BC2N (P2221)
functional: HISS
HISS-predicted energy gap: 4.12 eV
calculated HISS minimum direct gap minus fundamental gap: 0.00 eV
experiment: BC2N (phase not stated): band gap = 2.1 eV (indirect, high-resolution EELS)

chalcopyrite AgInSe2 (I-42d)
functional: HISS
HISS-predicted energy gap: 1.32 eV
calculated HISS minimum direct gap minus fundamental gap: 0.00 eV
experiment: band gap = 1.2 eV (powder, optical band gap)

Hg2Sb4O5Br4 (C2/c, #15)
functional: HISS
HISS-predicted energy gap: 3.46 eV
calculated HISS minimum direct gap minus fundamental gap: 0.00 eV

W2O5Cl2 (C2/m, #12)
functional: HISS
HISS-predicted energy gap: 3.74 eV
calculated HISS minimum direct gap minus fundamental gap: 0.13 eV

vacancy-ordered double perovskite cesium hexachloroplatinate
functional: HISS
HISS-predicted energy gap: 4.05 eV
calculated HISS minimum direct gap minus fundamental gap: 0.00 eV
experiment: optical gap = 2.16 eV (powder)

K7O2Br3 (I4/mmm)
functional: HISS
HISS-predicted energy gap: 2.80 eV
calculated HISS minimum direct gap minus fundamental gap: 0.00 eV

Tl2TeCl6 (Fm-3m)
functional: HISS
HISS-predicted energy gap: 3.39 eV
calculated HISS minimum direct gap minus fundamental gap: 0.27 eV

Na2SbAsSe4 (P1)
functional: HISS
HISS-predicted energy gap: 1.73 eV
calculated HISS minimum direct gap minus fundamental gap: 0.00 eV